| Formula | Symmetry | System | Theory | Remark | Result | experiment |
|---|---|---|---|---|---|---|
| Zn3GeO4 | Cm | 6 GPa | PBEsol | - | lattice constant b 5.355 Å; density 5.772 g/cm³; change in volume -5.981 % | - |
| In4PAsSb2 | P3m1 | ε_biax = -1.5% in the (0001) plane | PBEsol | - | energy relative to the unstrained cell 5.289 meV/atom; mean in-plane stress, positive in tension -1.650 GPa | - |
| CdAgCu2 | P4/mmm | - | PBE | doubtful: it relaxed to a cell whose proportions differ from the given one's by over 8% | volume 15.4 Å³/atom | - |
| CsCl-type HfRu | - | - | MS2 | - | volume 16.6 Å³/atom | volume 16.77 Å³/atom (diffraction) |
| RuNiBi2 | P-3m1 | - | PBE | - | density 11.64 g/cm³; mean distance to the nearest neighbour 2.753 Å; lattice constant a 4.160 Å; lattice constant c 5.500 Å; mean distance from the Ru site to its 8 nearest neighbours 2.771 Å | - |
| Pb2ZrTiO6 | Cm | - | PBE | - | transverse speed of sound in a polycrystal 1.919 km/s; elastic Debye temperature 266.2 K | - |
| CaCuO2 | Cmcm | at the lattice parameters of SrCuO2 | r2SCAN | - | computed band gap 0.00 eV | unstrained CaCuO2 (P4/mmm): band gap 1.5 eV |
| YInAlN3 | C2/m | - | PBE | - | mean electron effective mass 0.17 m_e | - |